Calculated properties

With SevenNet-0+D3(BJ) (machine-learned potential), we obtain for stannite Cu2CdSiTe4 [I-42m] (at 2 GPa) (remark: doubtful: it relaxed to a cell whose proportions differ from the given one's by over 8%; without LO-TO splitting) a top optical phonon of 335 cm⁻¹.
Calculations on an isolated sheet of As2Se3 with DFT (r2SCAN) (remark: doubtful: it relaxed to a cell whose proportions differ from the given one's by over 8%; without LO-TO splitting) yield a top optical phonon of 292 cm⁻¹.
Calculations on GaBAsP [R3m] (uniaxially strained by +1.5% along [1-100], zero transverse strain) with rev-vdW-DF2 (remark: without LO-TO splitting) yield a top optical phonon of 694 cm⁻¹.
Calculations on ZnSnSe2 [P4mm] with vdW-DF-cx (remark: without LO-TO splitting) yield a top optical phonon of 205 cm⁻¹.
Calculations on PAsO4 [Pnma] with r²SCAN+rVV10 (remark: without LO-TO splitting) yield a top optical phonon of 1262 cm⁻¹.
Calculations on WTi [Cmmm] (biaxial ε_∥ = +0.8%, (010) plane) with DFT (PBE) (remark: without LO-TO splitting) yield a top optical phonon of 225 cm⁻¹.
Calculations on SrAl2HfO6 [P4/mmm] with DFT (PBEsol) (remark: without LO-TO splitting) yield a top optical phonon of 863 cm⁻¹.
Calculations on SiGe2P4 [P21/m] with PET-MAD-S 1.6 (machine-learned potential) (remark: without LO-TO splitting) yield a top optical phonon of 505 cm⁻¹.
Calculations on Zn2CdMgS4 [P3m1] (uniaxial strain ε = -1.5% along [0001]) with DFT (PBEsol) (remark: without LO-TO splitting) yield a top optical phonon of 381 cm⁻¹.
With rigid-ion Morse (force field), we obtain for SnTiSr2O6 [P4/mmm] (remark: without LO-TO splitting) a top optical phonon of 790 cm⁻¹.
Calculations on rock-salt InN with DFT (PBE) (remark: without LO-TO splitting) yield a top optical phonon of 253 cm⁻¹. When InN (F-43m) is measured, the highest zone-centre phonon is 457 cm⁻¹ (film, Raman scattering).
With DFT (PBE), we obtain for Sn2InAu [P-3m1] (remark: without LO-TO splitting) a top optical phonon of 124 cm⁻¹.
With DFT-LDA, we obtain for Ti2ZrPb3O9 [Cm] (remark: without LO-TO splitting) a top optical phonon of 823 cm⁻¹.
With MACE-MPA-0 (machine-learned potential), we obtain for ZrNbPb2O6 [P4/mmm] (remark: without LO-TO splitting) a top optical phonon of 615 cm⁻¹.
Calculations on an isolated sheet of ZrSSe with PW91 (remark: without LO-TO splitting) yield a top optical phonon of 313 cm⁻¹.
With PET-OMAD-S (machine-learned potential), we obtain for PtZrSi2 [Pmn2_1] (remark: without LO-TO splitting) a top optical phonon of 371 cm⁻¹.
With PBE+D3, we obtain for nitratine (NaNO3) [R-3c] (-3% biaxial strain in the (0001) plane, other dimensions held) (remark: without LO-TO splitting) a top optical phonon of 1365 cm⁻¹. In experiments on NaNO3 (R-3c), the highest zone-centre phonon is 1384 cm⁻¹ (powder, film, micro-Raman).
With r²SCAN+rVV10, we obtain for 2H-WSe2 (remark: without LO-TO splitting) a top optical phonon of 309 cm⁻¹. Experimentally, it has a highest zone-centre phonon of 310 cm⁻¹ (resonant Raman scattering).
With DFT-LDA, we obtain for CaF2-type CoSi2 (biaxial ε_∥ = -0.5%, (111) plane) (remark: without LO-TO splitting) a top optical phonon of 360 cm⁻¹.
With DFT (PBEsol), we obtain for rock-salt AgCl (remark: without LO-TO splitting) a top optical phonon of 117 cm⁻¹. Experiment gives it a highest zone-centre phonon of 119 cm⁻¹ (25 K, far-infrared reflection).
Calculations on an isolated sheet of FeSe with DFT (PBEsol) (remark: doubtful; without LO-TO splitting) yield a top optical phonon of 348 cm⁻¹.
With MACE-MPA-0 (machine-learned potential), we obtain for Zn2CuO3 [Cm] (remark: without LO-TO splitting) a top optical phonon of 500 cm⁻¹.
With MACE-MPA-0 (machine-learned potential), we obtain for ordered Sn0.25Si0.75 [P-4m2] (remark: without LO-TO splitting) a top optical phonon of 397 cm⁻¹.
With CHGNet 0.3.0 (machine-learned potential), we obtain for ZrHfSr3O7 [I4mm] (remark: without LO-TO splitting) a top optical phonon of 676 cm⁻¹.